(112̄0) CsRbCd₂P₂ surface (P3̄m1, no. 164), 4.4 Å thick layer / HISS / theoretical smallest direct gap 1.707 eV
SrB2C2 (I4/mcm), (101) surface, 8.9 Å film / HISS / theoretical smallest direct gap 1.423 eV
Ag2O3 (Fdd2), (110) surface, 12.1 Å film / DFT-LDA (remark: doubtful: the gap is so narrow that the bands may be crossed or inverted) / theoretical smallest direct gap 0.114 eV
HfTiS4 (C2/m), sheet, 3 layers / HSE06+D3 / theoretical smallest direct gap 1.188 eV
Ba₂SrSb₂ (P3̄m1, no. 164) / r2SCAN+rVV10 / theoretical smallest direct gap 0.957 eV
InGaN₂, (100) thin film, ~8 Å slab cut parallel to {11-20} of the hexagonal parent structure, with Al occupying the outermost In sites / HISS / theoretical smallest direct gap 2.813 eV
Ti3Pt2NiGe3 (P3m1), (11-20) surface, 4.1 Å film / r²SCAN / theoretical smallest direct gap 0.247 eV
Pb3Sn2S3Se2 (I4mm), (110) surface, 5.9 Å film / WC / theoretical smallest direct gap 1.411 eV
(100) Zn₂SiF₈ surface (C2/m, no. 12), 8.7 Å thick layer / vdW-DF-cx / theoretical smallest direct gap 3.981 eV
(001) ScGa₂AlO₆ surface (C2/c, no. 15), 7.7 Å thick layer / GGA-PBEsol / theoretical smallest direct gap 2.586 eV
(010) Ga₄BNP₄ surface (Cm, no. 8), 3.6 Å thick layer / HSE / theoretical smallest direct gap 2.633 eV
(100) CsCNSe surface (Pnma, no. 62), 4.0 Å thick layer / HSEsol / theoretical smallest direct gap 4.820 eV
KLiCu2Br4 (I222), (001) surface, 8.3 Å film / HSE / theoretical smallest direct gap 3.846 eV
Pb2CdSe2Te (P-3m1), (11-20) surface, 8.6 Å film / WC / theoretical smallest direct gap 1.425 eV
PtTe2 (C2/m), sheet, 1 layer / DFT-LDA / theoretical smallest direct gap 1.026 eV; vs measured: PtTe2 (layered 1T, P-3m1): band gap = 0.5 eV (monolayer, scanning tunneling spectroscopy)
InGa₂TeSe₂ (Cm, no. 8), two-dimensional (2D) nanosheet, 1L / rev-vdW-DF2 / theoretical smallest direct gap 1.096 eV
(100) Sc₂InN₃ surface (Pmmn, no. 59), 9.6 Å thick layer / HSE / theoretical smallest direct gap 0.991 eV
MgCdHgS₃, (010) thin film, approximately 8 Å in thickness, {100}-oriented in the parent tetragonal frame, selenium in place of the outermost sulfur / HISS / theoretical smallest direct gap 2.453 eV
MgSi2O5 (Cmcm), (001) surface, 19.2 Å film / HSE12s / theoretical smallest direct gap 5.708 eV
BeCdSe₂ (I4̄2d, no. 122) / GGA-PBEsol / theoretical smallest direct gap 1.791 eV
Zr₃S₂Se₃Te (Cm, no. 8), two-dimensional (2D) nanosheet, 1L / r2SCAN+D3(BJ) / theoretical smallest direct gap 0.479 eV
(112̄0) HgPbO₃ surface (R3̄, no. 148), 5.8 Å thick layer / SCAN / theoretical smallest direct gap 0.960 eV
SrAg₂Te₂ (C2/c, no. 15) / GGA-PBEsol / theoretical smallest direct gap 1.112 eV
(112̄0) Pb₂SnSTe₂ surface (P3̄m1, no. 164), 8.8 Å thick layer / SG4 / theoretical smallest direct gap 0.900 eV
(100) Na₂HgSnSe₄ surface (I4̄, no. 82), 10.1 Å thick layer / r²SCAN / theoretical smallest direct gap 1.993 eV
(112̄0) MgBeZnTe₃ surface (P3m1, no. 156), 10.6 Å thick layer / HSE / theoretical smallest direct gap 2.964 eV
AgPbI₃ (Cmc2₁, no. 36) / HSE06+D3(BJ) / theoretical smallest direct gap 3.145 eV
(100) Cs₂GeF₂Cl₄ surface (I4/mmm, no. 139), 10.5 Å thick layer / r²SCAN / theoretical smallest direct gap 3.487 eV
(010) In₃BAs₂Sb₂ surface (Cm, no. 8), 8.4 Å thick layer / HISS+SOC / theoretical smallest direct gap 1.645 eV
(001) La₂WN₄ surface (Fddd, no. 70), 9.8 Å thick layer / BEEF-vdW / theoretical smallest direct gap 1.390 eV
(101̄0) NaLaSe₂ surface (R3̄m, no. 166), 12.5 Å thick layer / HSE / theoretical smallest direct gap 2.616 eV
MgC₂, (110) thin film, ~14 Å thick, outermost C replaced by Ge / TASK / theoretical smallest direct gap 2.326 eV